Within N12, Pt$_{5}$S$_{3}$Se$_{6}$Te [P3m1, #156] is found to have a calculated VBM–CBM gap of 0.0 eV.
Within SG4, CuIn$_{3}$As$_{2}$Se$_{2}$ [P$\bar{4}$m2, #115] is found to have an elastic tensor component C$_{44}$ of 30.17 GPa, a Hill-averaged Poisson ratio of 0.332, a polycrystalline P-wave velocity of 3.958 km/s, a polycrystalline shear wave velocity of 1.987 km/s and a Debye temperature derived from elastic moduli of 223.7 K.
Within MACE-MPA-0 (machine-learned potential), Pb$_{5}$Ge$_{3}$O$_{8}$ [Cm, #8] is found to have a formation energy per atom of -1.3 eV/atom.
Within MACE-MPA-0 (machine-learned potential), NbInF3 [Pm-3m] is found to have an average volume per atom of 16 Å^3/atom.
Within MS2, alpha-MoB2 [P6/mmm] is found to have an average volume per atom of 9 Å^3/atom. In experiments on it, the volume is 8.14 Å³/atom (diffraction).
GaAlO$_{3}$ [Cmcm, #63] was studied in HSE06+BSE, where its refractive index at λ = 589 nm from the Bethe–Salpeter equation equals 1.994.
Sr$_{3}$GeO$_{5}$ [P$\bar{4}$3m, #215] was studied in rSCAN, where its formation energy per atom equals -2.7 eV/atom.
Within HSE06 hybrid DFT, CuZn$_{5}$O$_{6}$ [P3m1, #156] is found to have a net spin moment of 0.1 μB per atom.
Hf$_{2}$TiIrO$_{8}$ [C2/m, #12] was studied in vdW-DF2, where its D(E) averaged from about 0.4 eV below to about 0.4 eV above E$_{F}$ equals 0.317 states/eV per atom, its spin polarization near E$_{F}$ equals -40.70 % and its largest local spin magnetic moment μ$_{spin}$ equals 0.606 Bohr magnetons.
Within r2SCAN meta-GGA, Au$_{4}$S$_{3}$ [I4$_{1}$/amd, #141] is found to have a formation energy per atom of 0.0 eV/atom.
SrAu$_{4}$Bi$_{4}$ [I4/m, #87] was studied in DFT (PBEsol), where its elastic tensor component C$_{33}$ equals 103.3 GPa, its elastic tensor component C$_{44}$ equals 9.84 GPa, its Hill-averaged Poisson ratio equals 0.399, its polycrystalline P-wave velocity equals 2.424 km/s, its polycrystalline shear wave velocity equals 0.992 km/s and its Debye temperature derived from elastic moduli equals 112.2 K.
Within DFT (PBEsol), YCu$_{2}$AlGa [I4mm, #107] is found to have a length of lattice vector a of 4.137 Å, a c-axis lattice parameter of 9.820 Å, a ρ of 6.181 g/cm³, a mean nearest-neighbour distance of 2.552 Å, a shortest center-to-vertex distance in the Y coordination polyhedron of 3.166 Å and a distance from Y to its farthest first-shell neighbor of 3.225 Å.